DFT results

crystal  symmetry  case  functional  remark  result  experiment
CFKO3Sr  P-6m2  under biaxial strain of -2% in the (0001) plane  DFT (PBE)  -  volume 16.2 A^3/atom  unstrained CFKO3Sr (P-6m2): volume 16.07 Å³/atom (293 K, diffraction)
Ti2CO2  I-4m2  +2% uniaxial strain along [100]  DFT (r2SCAN)  -  energy relative to the unstrained structure 3.003 meV atom⁻¹; uniaxial normal stress (compression negative) 3.545 GPa  -
MoReSe4  Cm  -  DFT (PBE)  doubtful: it includes the strain energy of another functional's geometry  E_f -0.36 eV/atom  -
La3O6Sc  Amm2  -  PBEsol+U  -  calculated E_g^dir 3.733 eV  -
2H-WSe2  P63/mmc  -3.6% biaxial strain in the (0001) plane  r2SCAN+D3(BJ)-ATM  -  volume 19.7 A^3/atom  unstrained WSe2 (P63/mmc): volume 20.15 Å³/atom (diffraction)
HfO8Si2Zr  I-4m2  -  HSE03  -  calculated energy band gap 6.37 eV  -
rutile-type iridium oxide  -  -  optB88-vdW  -  bulk modulus B_0 276 GPa  -
TiPt2CoSi4  Pm  -0.75% uniaxial strain along [010]  DFT (PBE)  -  first-shell Co bond distance (max.) 2.445 Å; average transverse strain 0.265 %  -